Calculated properties

r2SCAN gives lithium aluminate [P4₁2₁2, No. 92] a formation energy per atom of -2.96 eV per atom. In the lab, it shows a formation enthalpy of -1190 kJ/mol (298 K, Kubaschewski's thermochemical tables).